Calculated properties

KLiBe$_{2}$Bi$_{2}$ in P$\bar{3}$m1, No. 164 by mBEEF → average electron effective mass 0.16 m₀
RbLiZrF6 in P312 by HSE06 → theoretical E$_{gap}$ 9.42 eV
La$_{2}$PdAgGe$_{2}$ in P$\bar{6}$m2, No. 187 by PBEsol → stiffness matrix element C33 82.45 GPa, stiffness matrix element C44 34.41 GPa, Drude plasma energy ħω_p averaged over directions 2.831 eV, Drude plasma frequency for light polarized in the basal plane 3.293 eV, c-axis Drude plasma frequency 1.537 eV, (ρλ)_avg over directions 24.91 10⁻¹⁶ Ω m²
Zr$_{8}$FeNi$_{3}$ in P422, No. 89 by BLYP (remark: doubtful: it includes the strain energy of another functional's geometry) → E$_{f}$ -0.28 eV/atom
La2Rh3Au in R-3m by PBEsol → electron-phonon resistivity at 300 K 42.8 μΩ cm
La$_{4}$TeSe$_{3}$At$_{4}$ in Cm, No. 8 by rev-vdW-DF2 → cell volume per atom 40.8 A^3/atom
NbAs2 in C2/m, +0.5% biaxial strain in the (001) plane by PBEsol (remark: without LO-TO splitting) → highest optical phonon frequency at Γ 291 cm-1; vs experiment: unstrained NbAs2 (monoclinic, C2/m): highest zone-centre phonon 300 cm⁻¹ (single crystal, 10 K, polarized Raman scattering)
CsVS$_{2}$ in C2/c, No. 15, -3% uniaxial strain parallel to [010] by r2SCAN → theoretical E$_{gap}$ 0.41 eV
NaTaF$_{6}$ in Fm$\bar{3}$m, No. 225 by PBEsol → theoretical E$_{gap}$ 6.42 eV
LiMgHgAs in F$\bar{4}$3m, No. 216 by WC → arithmetic mean of the Voigt and Reuss shear moduli 26.13 GPa, Young's modulus (Voigt–Reuss–Hill average) 68.20 GPa, stiffness matrix element C11 117.5 GPa, stiffness matrix element C12 28.61 GPa, stiffness matrix element C44 18.04 GPa, ν$_{H}$ 0.305
Ag$_{5}$InF$_{8}$ in C2/m, No. 12 by M06-SX → theoretical direct band gap 2.502 eV
Sc7GaN8 in P4/mmm by PBEsol → bulk modulus 212 GPa
Li$_{2}$IBr in I$\bar{4}$2d, No. 122 by HSE06+BSE → binding energy E$_{b}$ of the lowest-energy direct exciton 0.578 eV, lowest bright exciton energy 4.873 eV, BSE refractive index at 589 nm 1.919
GaPbIO$_{6}$ in P312, No. 149 by SevenNet-l3i5 (machine-learned potential) → cell volume per atom 14.4 A^3/atom
Mg2CdO3 in P4/nmm by r2SCAN → cell volume per atom 10.8 A^3/atom
GaAl$_{2}$P$_{3}$ in P3m1, No. 156 by AM05 → theoretical E$_{gap}$ 1.51 eV